Task: estimate the DFT (PBE) result for the (11-20) surface of WAlCN (space group No. 156) (6.2 Å thick layer).
Answer: nearest-neighbor distance averaged over all atoms 1.924 angstrom, film thickness t from the outermost nuclear positions 4.929 angstrom and shortest interatomic distance 1.835 angstrom

Task: estimate the DFT (PBEsol) result for Ag (space group Cmcm).
Answer: atomic volume 16.7 Å^3/atom
When Ag (Fm-3m) is measured, the volume is 17.06 Å³/atom (diffraction).

Q: What does SevenNet-0 (machine-learned potential) give for ordered CaSnSi0.5Ge0.5O5 (space group No. 5)?
A: The E_form is -2.33 eV/atom.

Task: estimate the PW91 result for MgO (magnesium oxide).
Answer: theoretical minimum direct energy gap 4.564 eV
Experiment gives it a band gap of 7.8 eV (magnesia).